Task: estimate the diffusion Monte Carlo on cohesion (with LDA's fixed nodes) result for ilmenite NaSbO$_{3}$ in R$\bar{3}$, #148.
Answer: E$_{coh}$ (DMC) 4.32 eV/atom

Task: estimate the r2SCAN+rVV10 result for CdSn2As2 in R-3m.
Answer: magnetization M 0.00 μ_B/atom

Task: estimate the DFT (r2SCAN) result for the (011) facet of orthorhombic Sr$_{2}$Ge.
Answer: surface formation energy 0.63 J m-2

Task: estimate the DFT (r2SCAN) result for NaSCN in Pnma, #62.
Answer: crystal density 1.79 g/cm^3, energy above the lowest-energy combination of other phases 60 meV atom⁻¹ and atomization energy per atom 4.56 eV/atom
Measurements on NaSCN (Pnma) find a density of 1.73 g/cm³ (rhombic, 293 K).

Task: estimate the DFT (r2SCAN) result for the (21$\bar{3}$0) facet of CaCu5-type Ni$_{5}$Th.
Answer: surface formation energy 2.21 J m-2

Task: estimate the r2SCAN+U result for Fe$_{16}$Sr$_{16}$O$_{47}$ in I4/mmm, #139.
Answer: formation energy from the elements -2.25 eV/atom

Task: estimate the DFT (r2SCAN) result for AlFeSc in Amm2, #38.
Answer: formation energy from the elements -0.37 eV/atom

Task: estimate the r2SCAN+rVV10 result for BaGeSe$_{3}$ in Cmce, #64.
Answer: atomic volume 28.9 Å³/atom

Task: estimate the DFT (r2SCAN) result for the (100) facet of BiCoTi in F$\bar{4}$3m, #216 (spin polarisation off).
Answer: surface formation energy 1.67 J m-2

Q: What does hybrid DFT (HSE06) give for As$_{4}$S$_{4}$ in C2/c, #15?
A: The theoretical lowest direct bandgap is 2.52 eV.

Task: estimate the DFT (r2SCAN) result for Ag$_{3}$SrAs$_{2}$ in C2/m, #12.
Answer: crystal density 7.22 g/cm^3, energy above the lowest-energy combination of other phases 29 meV atom⁻¹, atomization energy per atom 3.13 eV/atom and Fermi-level density of states 0.22 per eV per atom

Q: What does DFT (r2SCAN) give for Co$_{5}$MoTi$_{6}$ in Immm, #71?
A: The K$_{0}$ is 160 GPa.

Q: What does DFT (r2SCAN) give for PdTi$_{6}$Ge in Pm$\bar{3}$, #200?
A: The K$_{0}$ is 137 GPa.

Q: What does DFT (r2SCAN) give for PuCdO$_{4}$ in Cmmm, #65?
A: The K$_{0}$ is 127 GPa.

Q: What does DFT (r2SCAN) give for the (51$\bar{1}$) facet of GaCo$_{2}$Fe$_{8}$ in C2/m, #12?
A: The surface formation energy is 2.36 J m-2.

Q: What does r2SCAN+U+rVV10 give for NiCu$_{2}$TeO$_{6}$ in Ibca, #73?
A: The magnetization M is 0.00 μ_B/atom.

Q: What does DFT (r2SCAN) give for GaMg in I4$_{1}$/a, #88?
A: The crystal density is 4.12 g/cm^3, the energy above the lowest-energy combination of other phases is 8 meV atom⁻¹, the atomization energy per atom is 2.44 eV/atom and the Fermi-level density of states is 0.31 per eV per atom.

Task: estimate the DFT (r2SCAN) result for the (20$\bar{2}$1) facet of Mo$_{4}$N$_{3}$ in P6$_{3}$/mmc, #194.
Answer: surface formation energy 2.47 J m-2

Task: estimate the DFT (r2SCAN) result for BeSeO$_{4}$ in I$\bar{4}$, #82.
Answer: magnetization M 0.00 μ_B/atom

Task: estimate the vdW-DF-cx result for Zr2AlSb3 in P-4m2.
Answer: atomic volume 22.2 Å³/atom

Task: estimate the G₀W₀@r2SCAN result for Zn3Al2S6 in R3.
Answer: theoretical difference between the direct and fundamental G0W0 band gaps without excitonic effects 0.00 eV

Q: What does DFT (r2SCAN) give for the (111) facet of NiMnAs in Pnma, #62?
A: The surface formation energy is 1.05 J m-2.

Q: What does DFT (r2SCAN) give for IrW$_{5}$V$_{6}$ in Immm, #71?
A: The crystal density is 13.75 g/cm^3, the energy above the lowest-energy combination of other phases is 29 meV atom⁻¹, the atomization energy per atom is 6.47 eV/atom and the Fermi-level density of states is 0.45 per eV per atom.

Task: estimate the DFT (r2SCAN) result for the (100) facet of Ni$_{4}$Li$_{3}$SbO$_{8}$ in I4/mmm, #139.
Answer: surface formation energy 1.40 J m-2

Q: What does HSE06, without spin-orbit coupling give for 27R-SiC in R3m, #160?
A: The theoretical cell absorber E$_{g}$ is 2.92 eV.
Measurements on SiC (8-layer polytype, P63mc) find a band gap of 2.8 eV (optical).

Task: estimate the hybrid DFT (HSE06) result for Fe$_{2}$Sr$_{3}$O$_{5}$ in Immm, #71.
Answer: E (HSE06) 151 GPa, modulus of rigidity from HSE06 60 GPa and B 107.4 GPa

Task: estimate the hybrid DFT (HSE06) result for MgLi$_{2}$SiS$_{4}$ in Pmn2$_{1}$, #31.
Answer: atomic volume 20.2 Å³/atom

Task: estimate the r2SCAN+U result for Fe$_{5}$Cu$_{2}$Li$_{5}$O$_{12}$ in C2, #5.
Answer: K$_{0}$ 136 GPa

Q: What does DFT (r2SCAN) give for the (112) facet of SnCaSr in Pnma, #62?
A: The surface formation energy is 0.72 J m-2.

Q: What does r2SCAN+rVV10 give for YSb$_{3}$Se$_{6}$ in P2$_{1}$/m, #11?
A: The shear modulus μ is 14 GPa and the modulus of elasticity is 36 GPa.

Q: What does DFT (r2SCAN) give for Co$_{3}$Fe$_{2}$Mn in P$\bar{3}$m1, #164?
A: The K$_{0}$ is 206 GPa.

Task: estimate the DFT (r2SCAN) result for tetragonal ErPdGa$_5$ intermetallic in P4/mmm.
Answer: shear modulus μ 40 GPa and modulus of elasticity 105.3 GPa